WCr3Al2C2 [P3m1] by PBEsol → average DOS within approximately ±0.2 eV of the Fermi level 0.779 states/eV per atom, shear modulus (VRH average) 139.6 GPa, VRH-averaged elastic modulus E 342.2 GPa, single-crystal elastic constant C11 391.8 GPa, single-crystal elastic constant C12 100.3 GPa, single-crystal elastic constant C13 128.2 GPa
antiperovskite tetracobalt nitride by OFR2 → average DOS within approximately ±0.4 eV of the Fermi level 1.062 states/eV per atom, spin polarization around the Fermi energy -73.23 %, maximum local spin moment 2.004 μB; vs measured: Co4N (Pm-3m): ordered moment 1.43 μB (film, for Co, 300 K, XMCD)
tetragonal TiTaNiAu [No. 99], (110) facet, film 6.7 angstroms in thickness by TASK → average DOS within approximately ±0.2 eV of the Fermi level 0.718 states/eV per atom
Rh2Sb [Pnma], (100) surface, 5.7 Å film by r²SCAN+D3(BJ)-ATM → E$_{vac}$ − E$_{F}$ 4.65 eV